Q: What does PET-MAD-S 1.6 (machine-learned potential) give for NaCl-type YTe?
A: The bulk modulus B0 is 61 GPa.
In experiments on YTe (Fm-3m), the bulk modulus is 67 GPa (powder, high-pressure energy-dispersive XRD).

Task: estimate the PBEsol result for WMo₄Ni [#2].
Answer: bulk modulus B0 268 GPa

Task: estimate the PET-MAD-S 1.6 (machine-learned potential) result for Mg₄CdTe₅ [#160].
Answer: bulk modulus B0 36 GPa

Task: estimate the PET-MAD-S 1.6 (machine-learned potential) result for B₂NP [#31].
Answer: bulk modulus B0 224 GPa

Task: estimate the r2SCAN result for Nb.
Answer: bulk modulus B0 176 GPa
Experiment gives it a bulk modulus of 173.03 GPa (single crystal, from measured elastic constants).

Q: What does MACE-MPA-0 (machine-learned potential) give for CaZnO₂ [#62]?
A: The bulk modulus B0 is 98 GPa.

Q: What does MACE-MPA-0 (machine-learned potential) give for Ba₃Sb₂P [#189]?
A: The bulk modulus B0 is 31 GPa.

Q: What does MACE-MPA-0 (machine-learned potential) give for MnNi₃Se₆ [#148]?
A: The bulk modulus B0 is 54 GPa.

Task: estimate the SevenNet-0 (machine-learned potential) result for Sr₃Pt₄Zn₄ [#217].
Answer: bulk modulus B0 73 GPa

Q: What does MACE-MPA-0 (machine-learned potential) give for CoOs₃Ga [#8]?
A: The bulk modulus B0 is 239 GPa.

Q: What does PBEsol give for AuAg₆In₂ [#12]?
A: The bulk modulus B0 is 111 GPa.

Q: What does rVV10 give for TiSbSe₄ [#12]?
A: The bulk modulus B0 is 38 GPa.